Computed values

Within GGA-PBE, a sheet of HfSnSe2Te2 is found to have a lattice constant a of 3.875 Å, a b lattice parameter of 7.026 Å, a mean distance to the closest neighbouring atom of 2.761 Å, an out-of-plane distance between the outermost atoms of 3.428 Å, a d_min(Se–first shell) of 2.627 Å and a longest Se bond length in the first coordination shell of 2.950 Å.

Within GGA-PBEsol, In2AlGaAs4 [Pm] (+0.5% uniaxial strain along [100]) is found to have a lattice constant a of 7.201 Å, a b lattice parameter of 4.135 Å, a unit-cell edge length c of 20.43 Å, a volumetric mass density of 5.127 g/cc, a mean distance to the closest neighbouring atom of 2.498 Å and a d_min(Al–first shell) of 2.451 Å.

Within GGA-PBE, Ru5Co [P-3m1] (+3% biaxial strain in the (0001) plane) is found to have a lattice constant a of 2.785 Å, a unit-cell edge length c of 24.83 Å, a volumetric mass density of 11.24 g/cc, a mean distance to the closest neighbouring atom of 2.607 Å, a d_min(Co–first shell) of 2.563 Å and a longest Co bond length in the first coordination shell of 2.785 Å.

Within GGA-PBEsol, GaInNAs [P3m1, trigonal] (uniaxial [0001] strain of +2%) is found to have a lattice constant a of 3.730 Å, a unit-cell edge length c of 6.311 Å, a volumetric mass density of 5.971 g/cc, a mean distance to the closest neighbouring atom of 2.138 Å, a d_min(As–first shell) of 2.391 Å and a longest As bond length in the first coordination shell of 2.680 Å.

MnCr4Sc [P-3m1, trigonal] was studied in GGA-PBE, where its lattice constant a equals 4.871 Å and its unit-cell edge length c equals 7.909 Å.

Within GGA-PBE, ordered GaAl0.5In0.5O3 [R3, rhombohedral] is found to have a lattice constant a of 5.143 Å, a unit-cell edge length c of 13.65 Å, a volumetric mass density of 6.009 g/cc and a mean distance to the closest neighbouring atom of 1.953 Å.

Cd8Cr4Lu [I4/mmm, tetragonal] was studied in GGA-PBE, where its lattice constant a equals 10.02 Å and its unit-cell edge length c equals 5.308 Å.

When W2Zr (Fd-3m) is measured, a = 7.621 Å (C15) and the density is 14.31 g/cm³ (Cu2Mg type). Within GGA-PBE, C15 W2Zr is found to have a lattice constant a of 7.655 Å, a volumetric mass density of 13.59 g/cc, a mean distance to the closest neighbouring atom of 2.862 Å, a d_min(W–first shell) of 2.707 Å and a longest W bond length in the first coordination shell of 2.707 Å.

Experiment gives In2Si2O7 (C2/m) a = 6.626, b = 8.604, c = 4.707 Å (single crystal, 300 K, single-crystal X-ray diffraction, on the paper's own axes). Experiment gives unstrained In2Si2O7 (C2/m) a density of 5112 kg/m³. Within GGA-PBE, thortveitite-type In2Si2O7 ((100) plane strained biaxially by +1.5%) is found to have a lattice constant a of 6.648 Å, a b lattice parameter of 8.885 Å, a unit-cell edge length c of 4.837 Å, a volumetric mass density of 4.755 g/cc, a mean distance to the closest neighbouring atom of 1.740 Å and a d_min(In–first shell) of 2.161 Å.

Ag4SrAsSb [R3m, rhombohedral] (uniaxial [0001] strain of -0.8%) was studied in GGA-PBEsol, where its lattice constant a equals 4.605 Å, its unit-cell edge length c equals 24.28 Å, its volumetric mass density equals 7.998 g/cc, its mean distance to the closest neighbouring atom equals 2.782 Å, its d_min(As–first shell) equals 2.655 Å and its longest As bond length in the first coordination shell equals 2.710 Å.

CoAsO3 [R3c, rhombohedral] ((0001) plane strained biaxially by +3%) was studied in GGA-PBEsol, where its lattice constant a equals 5.401 Å, its unit-cell edge length c equals 12.74 Å, its volumetric mass density equals 5.628 g/cc, its mean distance to the closest neighbouring atom equals 1.931 Å and its longest O bond length in the first coordination shell equals 1.956 Å.

Within GGA-PBEsol, GeSi2 [Imm2, orthorhombic] is found to have a lattice constant a of 3.892 Å, a b lattice parameter of 11.67 Å, a unit-cell edge length c of 5.503 Å, a volumetric mass density of 3.421 g/cc and a mean distance to the closest neighbouring atom of 2.367 Å.

ordered LiAl0.25Ga0.75O2 [P1, triclinic] ((001) plane strained biaxially by +2.4%) was studied in r²SCAN, where its lattice constant a equals 5.099 Å, its b lattice parameter equals 5.497 Å, its unit-cell edge length c equals 6.223 Å, its volumetric mass density equals 3.731 g/cc, its mean distance to the closest neighbouring atom equals 1.860 Å and its d_min(Al–first shell) equals 1.776 Å.

Experiment gives AlBiO3 (R3c) a = 5.375, c = 13.391 Å (powder) and a density of 8.201 g/cm³ (perovskite, from unit-cell volume). Within GGA-PBEsol, rhombohedral perovskite AlBiO3 is found to have a lattice constant a of 5.362 Å, a unit-cell edge length c of 13.25 Å, a volumetric mass density of 8.575 g/cc and a mean distance to the closest neighbouring atom of 1.974 Å.

Within GGA-PBEsol, Nb2TaTiN4 [P4/mmm, tetragonal] (under 6 GPa) is found to have a lattice constant a of 3.055 Å, a unit-cell edge length c of 8.600 Å, a volumetric mass density of 9.735 g/cc, a mean distance to the closest neighbouring atom of 2.121 Å, a d_min(N–first shell) of 2.102 Å and a longest N bond length in the first coordination shell of 2.198 Å.

Within GGA-PBE, Ti5CoSb3 [P63/mcm] is found to have a lattice constant a of 8.186 Å and a unit-cell edge length c of 5.452 Å.

Within r²SCAN, ScNa3F2Br4 [I4/mmm, tetragonal] is found to have a lattice constant a of 9.282 Å, a unit-cell edge length c of 8.118 Å, a volumetric mass density of 2.239 g/cc and a mean distance to the closest neighbouring atom of 2.439 Å.

Within GGA-PBE, YLa5O9 [R3, rhombohedral] is found to have a lattice constant a of 6.748 Å, a unit-cell edge length c of 18.41 Å, a volumetric mass density of 6.363 g/cc and a mean distance to the closest neighbouring atom of 2.379 Å.

Within GGA-PBEsol, WHfN2 [P-6m2, hexagonal] is found to have a lattice constant a of 2.920 Å, a unit-cell edge length c of 5.835 Å, a volumetric mass density of 15.05 g/cc and a mean distance to the closest neighbouring atom of 2.191 Å.

ReNbB [Fmmm, orthorhombic] (uniaxial [001] strain of +3%) was studied in GGA-PBE, where its lattice constant a equals 4.798 Å, its b lattice parameter equals 7.724 Å, its unit-cell edge length c equals 8.249 Å, its volumetric mass density equals 12.60 g/cc, its mean distance to the closest neighbouring atom equals 2.395 Å and its d_min(Nb–first shell) equals 2.462 Å.

A 2D form of TiSe2 was studied in GGA-PBEsol, where its lattice constant a equals 3.462 Å, its mean distance to the closest neighbouring atom equals 2.534 Å and its out-of-plane distance between the outermost atoms equals 3.117 Å.

Within PBE+U, SnGdMg [Pnma, orthorhombic] is found to have a lattice constant a of 7.623 Å, a b lattice parameter of 4.558 Å and a unit-cell edge length c of 9.018 Å.

Within GGA-PBE, SnHfSiGeO8 [Cm, monoclinic] is found to have a lattice constant a of 10.53 Å, a b lattice parameter of 3.856 Å, a unit-cell edge length c of 7.585 Å, a volumetric mass density of 6.075 g/cc, a mean distance to the closest neighbouring atom of 1.880 Å and a lattice parameter β (conventional cell) of 111.1 °.

Within PBE+D3(BJ), BiSb3SeTe5 [Cm, monoclinic] ((100) plane strained biaxially by +2.4%) is found to have a lattice constant a of 19.42 Å, a b lattice parameter of 4.358 Å, a unit-cell edge length c of 7.561 Å, a volumetric mass density of 6.757 g/cc, a mean distance to the closest neighbouring atom of 2.993 Å and a d_min(Sb–first shell) of 2.829 Å.

ordered W0.5Mo0.5S0.5Se1.5 [P3m1, trigonal] was studied in rev-vdW-DF2, where its lattice constant a equals 3.267 Å, its unit-cell edge length c equals 12.89 Å, its volumetric mass density equals 7.647 g/cc, its mean distance to the closest neighbouring atom equals 2.500 Å, its d_min(S–first shell) equals 2.430 Å and its longest S bond length in the first coordination shell equals 2.430 Å.

Within r²SCAN, PdPtTi2Si4 [Pm, monoclinic] (uniaxial [010] strain of +1%) is found to have a lattice constant a of 4.702 Å, a b lattice parameter of 3.805 Å, a unit-cell edge length c of 6.600 Å, a volumetric mass density of 7.166 g/cc, a mean distance to the closest neighbouring atom of 2.431 Å and a d_min(Ti–first shell) of 2.424 Å.

Experiment gives GeS (amorphous) a density of 3.31 g/cm³ (freshly precipitated powder). Within rVV10, GeS [Fm-3m] is found to have a lattice constant a of 5.508 Å, a volumetric mass density of 4.162 g/cc, a mean distance to the closest neighbouring atom of 2.754 Å and a minimum Ge–neighbor distance d_min of 2.754 Å.

ordered Hf0.25Ti0.75Si2 [C222, orthorhombic] ((001) plane strained biaxially by +1%) was studied in DFT-LDA, where its lattice constant a equals 8.318 Å, its b lattice parameter equals 8.628 Å, its unit-cell edge length c equals 4.779 Å, its volumetric mass density equals 5.294 g/cc, its mean distance to the closest neighbouring atom equals 2.537 Å and its d_min(Si–first shell) equals 2.509 Å.

Within r²SCAN, Sn3HfO8 [I-42m, tetragonal] (under 10 GPa) is found to have a lattice constant a of 4.982 Å, a unit-cell edge length c of 10.44 Å, a volumetric mass density of 8.491 g/cc, a mean distance to the closest neighbouring atom of 2.003 Å, a d_min(Sn–first shell) of 1.965 Å and a longest Sn bond length in the first coordination shell of 2.023 Å.

Within GGA-PBE, Dy8MnAl3 [P63mc] is found to have a lattice constant a of 10.31 Å and a unit-cell edge length c of 6.737 Å.

In the lab, B6P (R-3m) at ambient pressure shows a = 5.989, c = 11.859 Å (powder X-ray diffraction). In the lab, B6P (boron carbide type, R-3m) at ambient pressure shows a density of 2.597 g/cm³ (300 K, X-ray). Within GGA-PBE, B6P [R-3m, rhombohedral] (under 3 GPa) is found to have a lattice constant a of 5.964 Å, a unit-cell edge length c of 11.78 Å, a volumetric mass density of 2.632 g/cc, a mean distance to the closest neighbouring atom of 1.759 Å, a d_min(B–first shell) of 1.729 Å and a longest B bond length in the first coordination shell of 1.907 Å.

SnSi3CGe3 [Pm, monoclinic] ((001) plane strained biaxially by +1%) was studied in r²SCAN, where its lattice constant a equals 6.691 Å, its b lattice parameter equals 3.818 Å, its unit-cell edge length c equals 6.700 Å, its volumetric mass density equals 4.457 g/cc, its mean distance to the closest neighbouring atom equals 2.215 Å and its d_min(Sn–first shell) equals 2.263 Å.